First-principles data

According to vdW-DF3-opt1, LaRuGeSi (P2₁/m) has an atomic volume of 19 Å3/atom.
At the PBEsol level, Ti₄InN₂S (P6̄m2) (-1.2% biaxial strain parallel to (112̄0)) shows an atomic volume of 13 Å3/atom.
At the rev-vdW-DF2 level, HfTa₃Si₂Ge₂ (Pm) shows an atomic volume of 17 Å3/atom.
According to BEEF-vdW, Y₂Ni₄AlSi₃ (P4̄m2) (-1.6% biaxial strain parallel to (001)) has an atomic volume of 15 Å3/atom.
At the PBEsol level, MgRh₆Pt (C2/m) (external pressure of 2.5 GPa) shows an atomic volume of 14 Å3/atom.
According to r2SCAN, Ca₂Ag₃Ga (R3̄m) has an atomic volume of 21 Å3/atom.
According to TPSS, rock-salt ScP (Fm-3m) has an atomic volume of 19 Å3/atom. In experiments on it, the volume is 18.74 Å³/atom (diffraction).
According to r2SCAN, Cu3AuAg2Zn8 (Pm) (at 10 GPa) (remark: doubtful: the cell's symmetry or starting geometry may have kept it from a lower structure) has an atomic volume of 13 Å3/atom.
According to PET-OMat-S (machine-learned potential), RhNi7 (Fm-3m) (-1.6% biaxial strain in the (001) plane) has an atomic volume of 11 Å3/atom.
According to WC, MnV₂S₂Se₂ (C2/m) (ferromagnetic alignment) (remark: doubtful) has an atomic volume of 17 Å3/atom.
According to MACE-MPA-0+D3(BJ) (machine-learned potential), PtZr₂S₃Se₃ (R3) has an atomic volume of 22 Å3/atom.
At the HSE06 level, Ru₃GaC (Pm3̄m) shows an atomic volume of 13 Å3/atom.
According to HSE06, Cs2Cu2ZrTe4 (C222) has an atomic volume of 35 Å3/atom.
At the r2SCAN level, Zr₂AgNi₃In₂ (P4̄m2) shows an atomic volume of 16 Å3/atom.
According to PBEsol, Ag₂HfSe₃ (C2/m) (external pressure of 3 GPa) has an atomic volume of 21 Å3/atom.
According to r2SCAN, PbSiO₄ (F4̄3m) has an atomic volume of 24 Å3/atom.
According to HSE06+D3(BJ), C₁₂H₁₆Cl₂AgN₄O₈ (P1̄) has an atomic volume of 10 Å3/atom.
According to PBEsol, LiAs₃O₈ (C2/m) has an atomic volume of 12 Å3/atom.
According to r2SCAN, Zr₂S₃ (C2/m) (-2.25% uniaxial deformation along [100]) has an atomic volume of 20 Å3/atom.
According to PBEsol, Cr₂NiSn₃ (Cmmm) has an atomic volume of 18 Å3/atom.
At the PBEsol level, CoPtNi3Al3 (Amm2) (+1.5% biaxial strain in the (010) plane) shows an atomic volume of 12 Å3/atom.
According to r2SCAN, BaMgZnGa₂ (I4̄m2) has an atomic volume of 24 Å3/atom.
At the SOGGA level, MgZr₃Ir₂NiGa₂ (Amm2) shows an atomic volume of 17 Å3/atom.
At the r2SCAN-L level, rock-salt VN (Fm3̄m) (external pressure of 8 GPa) shows an atomic volume of 9 Å3/atom. Measurements on VN (Fm-3m) at ambient pressure find a volume of 8.82 Å³/atom (293 K, diffraction).